First-principles data

crystal	space group	system	functional	remark	result	expt.
monoclinic barium strontium cobalt oxide Ba₃SrCo₄O₁₂	#6	in the ferromagnetic phase	DFT-PBE	doubtful: it includes the strain energy of another functional's geometry	formation energy -1.9 eV atom⁻¹	-
orthorhombic lithium metathiogermanate (Li₂GeS₃)	#36	-	DFT-PBEsol	-	theoretical minimum direct band gap 2.584 eV	-
Mn2V2CrO8	Cmce	-	PBE+U	-	magnetic moment per atom 0.5 μB/atom	-
monoclinic iridium cobalt nickel silicide Ir₂CoNi₅Si₈	#6	+1% uniaxial deformation along [010]	MACE-MPA-0 (machine-learned potential)	-	ΔE vs. the undeformed cell 0.233 meV/atom; uniaxial normal stress (compression negative) 0.583 GPa	-
trigonal Mg₄SnSiO₈	#156	-	DFT-r2SCAN	-	direction-averaged hole mass mh (harmonic mean) 3.610 m₀	-
InGa5P6	Cm	+1.2% shear strain between [100] and [001]	MACE-MPA-0+D3(BJ) (machine-learned potential)	-	ΔE vs. the undeformed cell 0.335 meV/atom; shear stress 0.418 GPa	-
cubic intermetallic WRhCd₂	#225	-	DFT-PBEsol	-	formation energy 0.7 eV atom⁻¹	-
tetragonal lanthanum iron aluminum oxide La₂FeAlO₆	#123	-	DFT (LDA)	doubtful	magnetic moment per atom 0.2 μB/atom	-
trigonal WSSe	#164	biaxially strained by -1% in the (0001) plane	GFN1-xTB (tight binding)	-	effective mass of electrons 0.87 m₀	-
cubic intermetallic MoHg₇	#225	-	PET-OMat-S (machine-learned potential)	without LO-TO splitting	highest-frequency Γ mode without LO–TO splitting 112 cm^-1	-
tetragonal Fe₂SSe	#129	+3% biaxial (001) strain at constant perpendicular cell length	rev-vdW-DF2	doubtful	density of states within about 0.2 eV of the Fermi energy 0.629 states/eV per atom; ΔE vs. the undeformed cell 18.74 meV/atom; direction-averaged in-plane stress σip (positive for tension) 5.626 GPa	-
beta-moly disilicide	#181	-	DFT-r2SCAN	-	volume 13 Å³ per atom	MoSi2 (I4/mmm): volume 13.42 Å³/atom (diffraction)